First-principles data

Experiment gives unstrained Nb2O5 (C2/c) a volume of 11.91 Å³/atom (diffraction). r2SCAN predicts that Nb2O5 [P2/m] (-2% uniaxial strain along [010]) has a volume of 13.6 Å³ per atom.

Stillinger-Weber (force field) gives HgZnSe2 [P3m1, trigonal] (+1.2% uniaxial strain along [1-100]) a volume of 25.4 Å³ per atom.

r2SCAN predicts that MnFe2Pt4Ni5 [Pmm2] (remark: doubtful: it includes the strain energy of another functional's geometry) has a formation energy of -0.27 eV per atom.

PET-MAD-S 1.6 (machine-learned potential) gives MgZnSe2 [P-4m2, tetragonal] (+1% biaxial strain in the (100) plane, other dimensions held) (remark: without LO-TO splitting) a highest zone-center phonon frequency of 301 cm⁻¹.

vdW-DF-cx predicts that Ge2SiC [Pmm2, orthorhombic] (at 6 GPa) has a density of states within about 0.2 eV of the Fermi level of 0.137 states/eV per atom.

rev-vdW-DF2 predicts that MoSO6 [Pmn2_1, orthorhombic] (at 1.5 GPa) has a lattice constant a of 3.072 Å, a lattice constant b of 16.33 Å, a density of 3.595 g/cm³, a mean distance to the nearest neighbour of 1.637 Å, a shortest distance from Mo to its first shell of neighbours of 1.695 Å and a longest distance from Mo to its first shell of neighbours of 1.862 Å.

PBEsol predicts that Pb2GeSe3 [P-3m1] has a bulk modulus of 57 GPa.

PBE predicts that SrV2O6 [Fm-3m, cubic] (on the lattice of CaV2O6) (remark: doubtful: the gap is so narrow that the bands may be crossed or inverted) has a calculated band gap of 0.04 eV.